β′-ZnAu ((001) in-plane biaxial strain of +1.6%, no out-of-plane cell relaxation) was studied in CHGNet 0.3.0 (machine-learned potential), where its strain energy equals 4.960 meV/atom and its mean in-plane stress (negative in compression) equals 2.929 GPa.
Within HSE, LiMgAs [F-43m] is found to have a theoretical lowest direct bandgap of 2.537 eV.
CuRuTi₂ [P4mm] was studied in PET-OMAD-S (machine-learned potential), where its E_f equals -0.22 eV atom⁻¹.
Within GGA-PBE, AlGaInSb₃ [Imm2] is found to have an E_f of -0.14 eV atom⁻¹.
CdAs₂ [I4₁22] (under biaxial strain of -2.4% in the (001) plane) was studied in PBE+D3, where its strain energy equals 4.961 meV/atom and its mean in-plane stress (negative in compression) equals -1.343 GPa.
Al (under 15 GPa) was studied in GGA-PBEsol, where its density of electronic states g(E) within roughly 0.2 eV on either side of the Fermi level equals 0.346 states/eV per atom, its mean Fermi speed equals 14.67 10⁵ m/s, its intraband plasma frequency ω_p (isotropic average) equals 12.38 eV and its directionally averaged resistivity–mean free path product equals 5.144 10⁻¹⁶ Ω m². When Al (Fm-3m) at ambient pressure is measured, the plasma energy is 12.3 eV (Drude fit to optical data) and the product of resistivity and mean free path is 7.6 10⁻¹⁶ Ω m² (single crystal, by Fuchs' model, residual resistivity against thickness).
ZrSiC₂ [P3m1] was studied in PET-OMAD-S (machine-learned potential), where its bulk modulus B equals 157 GPa.
Within GGA-PBEsol, Ni₂CuSi [Fm-3m] (lattice parameters set to LiNi₂Si values) is found to have a total magnetic moment per atom of 0.00 μB per atom.
Nb₂TiC [P6₃/mmc] was studied in GGA-PBE, where its density of electronic states g(E) within roughly 0.2 eV on either side of the Fermi level equals 1.129 states/eV per atom.
Within r²SCAN, fcc VH₂ ((001) in-plane biaxial strain of -1.5%, no out-of-plane cell relaxation) is found to have a bulk resistivity at room temperature of 13.0 μΩ-cm.
AlGa₂As₃ [I-4m2] (+2.25% uniaxial deformation along [100]) was studied in GGA-PBEsol, where its lowest zone-center optical phonon frequency (negative if imaginary) equals 71.34 cm^-1, its average κ_L at 300 K equals 27.79 W/(m·K), its lattice thermal conductivity perpendicular to the c axis at 300 K equals 31.27 W/(m·K) and its isotopically pure lattice thermal conductivity κ_pure at 300 K, averaged over x, y and z equals 28.16 W/(m·K).
Within r²SCAN, B2 AlRh (under 3 GPa) is found to have a density of electronic states g(E) within roughly 0.2 eV on either side of the Fermi level of 0.233 states/eV per atom, a mean Fermi speed of 6.229 10⁵ m/s, an intraband plasma frequency ω_p (isotropic average) of 5.009 eV and a directionally averaged resistivity–mean free path product of 17.34 10⁻¹⁶ Ω m².
Within GGA-PBEsol, hexagonal La2O2S [P-3m1] (at 16 GPa) is found to have a unit cell dimension a of 3.879 Å, a unit-cell edge length c of 6.564 Å, a volumetric mass density of 6.637 g/cm³, a mean distance to the closest neighbouring atom of 2.433 Å, a shortest S–X distance (X in the first shell) of 2.874 Å and a longest S–X distance (X = first-shell neighbor) of 2.874 Å. Measurements on La2O2S (P-3m1) at ambient pressure find a density of 5730 kg/m³. Measurements on La2O2S (hexagonal, P-3m1) at ambient pressure find a = 4.051, c = 6.943 Å.
Mg₂SrN₂ [P-3m1] was studied in MS2, where its CBM effective mass equals 0.21 m₀.
fluorite-type CoSi₂ [Fm-3m] (-3% uniaxial deformation along [001]) was studied in PET-OMat-S (machine-learned potential), where its strain energy equals 6.960 meV/atom and its uniaxial stress (tension positive) equals -5.795 GPa.
Within GGA-PBE, Hf₂Ge [I4/mcm] (under biaxial strain of -2.4% in the (001) plane) is found to have a theoretical E_gap of 0.00 eV. When unstrained Hf2Ge (I4/mcm) is measured, the band gap is 0 eV (metallic, no gap).